crystal, space group, system, functional, remark, result, experiment
NbMn2Te6, "C2/m, no. 12", -, HSE06, -, total magnetic moment per atom 0.67 Bohr magnetons per atom, -
Cu4Cd2SiGeS8, Amm2, on the lattice of Cu4Zn2SiGeS8, r²SCAN, -, me* 0.22 m₀, -
IrTi7, "I4/mmm, no. 139", -, r²SCAN, -, volume 16.4 Å³/atom, -
CaTiF6, "Fm-3m, no. 225", -, PET-OMat-S (machine-learned potential), -, volume 18.0 Å³/atom, CaTiF6 (R-3m): volume = 16.99 Å³/atom (diffraction)
Cd2PtO4, "Cmmm, no. 65", -, HSE06, doubtful, calculated Eg 1.72 eV, -
V3Ni2, "C2/c, no. 15", -, HSE06, -, density of electronic states g(E) within roughly 0.4 eV on either side of the Fermi level 0.750 states/eV per atom, -
Ba2I3Br, P-3m1, -, optB88-vdW, -, volume 39.5 Å³/atom, -
CsVAs2O7, C2, -, r²SCAN, -, highest spin magnetic moment among all atomic sites 1.855 Bohr magnetons, -
FeCo2B, Pnma, +0.5% biaxial strain in the (100) plane, PBEsol, -, density of electronic states g(E) within roughly 0.4 eV on either side of the Fermi level 0.946 states/eV per atom; spin polarization near EF -50.56 %; highest spin magnetic moment among all atomic sites 2.271 Bohr magnetons; strain-induced change in total energy 0.324 meV/atom; mean in-plane stress (negative in compression) 1.110 GPa, -
HfTiSnS6, "R-3, no. 148", -, rev-vdW-DF2, -, E_f -1.16 eV/atom, -
CsAsCl6, "F-43m, no. 216", -, LDA, -, E_f -1.28 eV/atom, -
LiMgCu12Al2, Imm2, -0.8% biaxial strain in the (010) plane, PBEsol, -, calculated Eg 0.00 eV, -
BiScCl6, "R-3, no. 148", -, RS-DDH, -, calculated Eg (direct) 4.787 eV, -
TaNbAsSb, "Cm, no. 8", -, r²SCAN, -, ⟨d⟩ from the Sb site to its 6 NNs 2.806 Å, -
CsCu2P, "I41/amd, no. 141", at p = 0.5 GPa, WC, -, calculated Eg (direct) 0.953 eV, -
ZnMgAsO4F, "C2/c, no. 15", -, HSE06, -, volume 11.4 Å³/atom, -